Computed values

Nb-Rh-Co-Ag compound NbRhCoAg (space group Pmmm); GGA-PBEsol; density: 10.64 g/cm³; mean distance to the nearest neighbour: 2.668 Å; lattice constant a: 3.550 Å; lattice constant b: 3.983 Å; lattice constant c: 4.001 Å; mean distance from the Rh site to its 12 nearest neighbours: 2.722 Å
Cu-Zr compound CuZr (space group Pm-3m), -1.6% uniaxial deformation along [110]; GGA-PBEsol; density: 7.699 g/cm³; mean distance to the nearest neighbour: 2.781 Å; shortest distance from Zr to its first shell of neighbours: 2.781 Å; longest distance from Zr to its first shell of neighbours: 2.797 Å [measured: unstrained CuZr (amorphous, metallic glass): density 7.33 g/cm³]
TaNb3Se8 (tantalum niobium selenide) (space group P2/m); r2SCAN meta-GGA; density: 6.721 g/cm³; mean distance to the nearest neighbour: 2.558 Å; lattice constant a: 5.886 Å; lattice constant b: 3.490 Å; lattice constant c: 13.13 Å; β of the conventional cell: 90.09 °
TeBr2 (space group P42/mnm); r2SCAN+D3(BJ); density: 3.757 g/cm³; mean distance to the nearest neighbour: 2.781 Å; lattice constant a: 8.114 Å; lattice constant c: 3.859 Å; mean distance from the Br site to its 2 nearest neighbours: 2.781 Å [measured: TeBr2 (phase not stated): density 5.24 g/cm³]
Ta2WC3 (tantalum tungsten carbide) (space group P-3m1); r2SCAN meta-GGA; density: 14.78 g/cm³; mean distance to the nearest neighbour: 2.212 Å; lattice constant a: 3.137 Å; lattice constant c: 7.672 Å; mean distance from the W site to its 6 nearest neighbours: 2.199 Å
CsCl-type HfPt; GGA-PBE; density: 16.84 g/cm³; mean distance to the nearest neighbour: 2.881 Å; lattice constant a: 3.327 Å; mean distance from the Hf site to its 10 nearest neighbours: 2.970 Å [measured: a = 3.23 Å (diffraction)]
ZnS (zinc sulfide) (space group P6422); GGA-PBE; density: 4.427 g/cm³; mean distance to the nearest neighbour: 2.397 Å; lattice constant a: 3.806 Å; lattice constant c: 8.740 Å; mean distance from the S site to its 4 nearest neighbours: 2.397 Å [measured: ZnS (wurtzite, P63mc): density 4.1 g/cm³ (300 K)]
BaCaZr2O6 (barium calcium zirconium oxide) (space group Cmmm); GGA-PBE; density: 5.265 g/cm³; mean distance to the nearest neighbour: 2.216 Å; lattice constant a: 8.203 Å; lattice constant b: 8.340 Å; lattice constant c: 4.203 Å; shortest distance from Zr to another atom: 2.085 Å
Be-Mn-Au-Cd compound Be3MnAu3Cd (space group R3); GGA-PBEsol; density: 11.79 g/cm³; mean distance to the nearest neighbour: 2.436 Å; lattice constant a: 7.091 Å; lattice constant c: 7.624 Å; mean distance from the Cd site to its 10 nearest neighbours: 2.728 Å
cubic K2TeBr6 (space group Fm-3m); r2SCAN meta-GGA; density: 3.655 g/cm³; mean distance to the nearest neighbour: 2.951 Å; lattice constant a: 10.76 Å; mean distance from the Te site to its 6 nearest neighbours: 2.707 Å [measured: a = 10.746 Å (diffraction)]
rock-salt TiO; GGA-PBEsol; density: 5.611 g/cm³; mean distance to the nearest neighbour: 2.114 Å; lattice constant a: 4.229 Å; shortest distance from Ti to another atom: 2.114 Å [measured: density 4.93 g/cm³ (cubic), a = 4.177 Å (powder)]
IrNiCu2 (space group Cm); GGA-PBEsol; density: 13.15 g/cm³; mean distance to the nearest neighbour: 2.485 Å; lattice constant a: 8.456 Å; lattice constant b: 2.594 Å; lattice constant c: 4.434 Å; β of the conventional cell: 100.9 °
MoCr2 (space group Fd-3m); GGA-PBE; density: 8.395 g/cm³; mean distance to the nearest neighbour: 2.548 Å; lattice constant a: 6.814 Å; mean distance from the Mo site to its 16 nearest neighbours: 2.856 Å
CdZnSe2 (cadmium zinc selenide) (space group P-4m2); GGA-PBEsol; density: 5.553 g/cm³; mean distance to the nearest neighbour: 2.498 Å; lattice constant a: 4.121 Å; lattice constant c: 5.912 Å; mean distance from the Se site to its 4 nearest neighbours: 2.538 Å
Cr2NbC3 (chromium niobium carbide) (space group P-3m1); GGA-PBE; density: 6.746 g/cm³; mean distance to the nearest neighbour: 2.101 Å; lattice constant a: 3.044 Å; lattice constant c: 7.146 Å; mean distance from the Cr site to its 6 nearest neighbours: 2.086 Å
SiGe (space group P63/mmc); GGA-PBEsol; density: 4.755 g/cm³; mean distance to the nearest neighbour: 2.601 Å; lattice constant a: 3.713 Å; lattice constant c: 5.893 Å; shortest distance from Si to another atom: 2.601 Å
Al2ZnCGe (space group P3m1), under 16 GPa; GGA-PBE; density: 4.986 g/cm³; shortest distance from Ge to its first shell of neighbours: 2.428 Å
fcc Ir (space group Fm-3m); GGA-PBE; density: 21.97 g/cm³; mean distance to the nearest neighbour: 2.739 Å; lattice constant a: 3.873 Å; mean distance from the Ir site to its 12 nearest neighbours: 2.739 Å [measured: density 22.4 g/cm³ (298 K, rounded value), a = 3.839 Å (293 K)]
NbZrCN (space group R3m); GGA-PBEsol; density: 7.614 g/cm³; mean distance to the nearest neighbour: 2.232 Å; lattice constant a: 3.184 Å; lattice constant c: 15.66 Å; mean distance from the Zr site to its 6 nearest neighbours: 2.281 Å
SnHfO4 (tin hafnium oxide) (space group P21/c); GGA-PBE; density: 7.882 g/cm³; mean distance to the nearest neighbour: 2.086 Å; lattice constant a: 5.835 Å; lattice constant b: 4.842 Å; lattice constant c: 5.822 Å; β of the conventional cell: 112.3 °
GeSi2O6 (space group C2); GGA-PBEsol; density: 3.170 g/cm³; mean distance to the nearest neighbour: 1.639 Å; lattice constant a: 8.665 Å; lattice constant b: 4.932 Å; lattice constant c: 5.511 Å; β of the conventional cell: 90.65 °
Cd8S2Se5Te (space group Pm); rev-vdW-DF2; density: 6.635 g/cm³; mean distance to the nearest neighbour: 2.745 Å; lattice constant a: 8.119 Å; lattice constant b: 4.015 Å; lattice constant c: 11.41 Å; β of the conventional cell: 90.28 °
GaP (space group P63/mmc); rev-vdW-DF2; density: 3.382 g/cm³; mean distance to the nearest neighbour: 2.257 Å; lattice constant a: 3.909 Å; lattice constant c: 7.471 Å; mean distance from the Ga site to its 3 nearest neighbours: 2.257 Å [measured: GaP (zincblende, F-43m): density 4.14 g/cm³ (300 K)]
CoSb2 (space group Pnnm); GGA-PBEsol; density: 8.550 g/cm³; mean distance to the nearest neighbour: 2.515 Å; lattice constant a: 5.548 Å; lattice constant b: 6.330 Å; lattice constant c: 3.345 Å; mean distance from the Co site to its 6 nearest neighbours: 2.521 Å [measured: CoSb2 (P21/c): density 8.34 g/cm³ (300 K)]
ZrN (zirconium nitride) (space group P63/mmc); GGA-PBEsol; density: 7.113 g/cm³; mean distance to the nearest neighbour: 2.311 Å; lattice constant a: 3.168 Å; lattice constant c: 5.652 Å; mean distance from the Zr site to its 6 nearest neighbours: 2.311 Å [measured: ZrN (Fm-3m): density 7.29 g/cm³]
Ba-Cd-Sn compound BaCdSn2 (space group Amm2); GGA-PBEsol; density: 6.112 g/cm³; mean distance to the nearest neighbour: 3.097 Å; lattice constant a: 4.418 Å; lattice constant b: 4.496 Å; lattice constant c: 13.33 Å; mean distance from the Ba site to its 9 nearest neighbours: 3.700 Å
Al4PAs3 (space group R3m); GGA-PBEsol; density: 3.387 g/cm³; mean distance to the nearest neighbour: 2.423 Å; lattice constant a: 3.980 Å; lattice constant c: 38.99 Å; mean distance from the Al site to its 4 nearest neighbours: 2.437 Å
β-Sn3N4; GGA-PBEsol; density: 5.898 g/cm³; mean distance to the nearest neighbour: 2.030 Å; lattice constant a: 8.832 Å; lattice constant c: 3.435 Å; mean distance from the Sn site to its 4 nearest neighbours: 2.040 Å [measured: Sn3N4 (γ, spinel, Fd-3m): density 7.42 g/cm³]
NbSiCSn (space group Pmm2); GGA-PBEsol; density: 6.284 g/cm³; mean distance to the nearest neighbour: 2.133 Å; lattice constant a: 2.963 Å; lattice constant b: 3.080 Å; lattice constant c: 7.290 Å; mean distance from the Nb site to its 4 nearest neighbours: 2.787 Å
InGaAlSb3 (indium gallium aluminum antimonide) (space group Imm2); GGA-PBEsol; density: 5.189 g/cm³; mean distance to the nearest neighbour: 2.692 Å; lattice constant a: 4.430 Å; lattice constant b: 4.437 Å; lattice constant c: 18.78 Å; mean distance from the Sb site to its 4 nearest neighbours: 2.715 Å
chlorargyrite (AgCl); GGA-PBEsol; density: 5.867 g/cm³; mean distance to the nearest neighbour: 2.727 Å; lattice constant a: 5.454 Å; mean distance from the Ag site to its 6 nearest neighbours: 2.727 Å [measured: density 5.56 g/cm³ (cerargyrite, given as specific gravity), a = 5.55 Å (cubic)]
TaNiSi2 (tantalum nickel silicide) (space group Pmn21); GGA-PBE; density: 9.143 g/cm³; mean distance to the nearest neighbour: 2.433 Å; lattice constant a: 4.080 Å; lattice constant b: 5.351 Å; lattice constant c: 4.923 Å; mean distance from the Ta site to its 11 nearest neighbours: 2.761 Å